Compound; Space group; System; Method; Result; lab value
wurtzite CdTe; -; (0001) biaxial strain, ε∥ = +3%, ε⊥ = 0; HSE06@PBE; calculated band gap 1.07 eV; CdTe (P63mc): band gap = 1.47 eV (film, UV-Vis absorption)
Al; Fm-3m; -; DFT-PBE; volume 16.4 Å³/atom; volume = 16.60 Å³/atom (diffraction)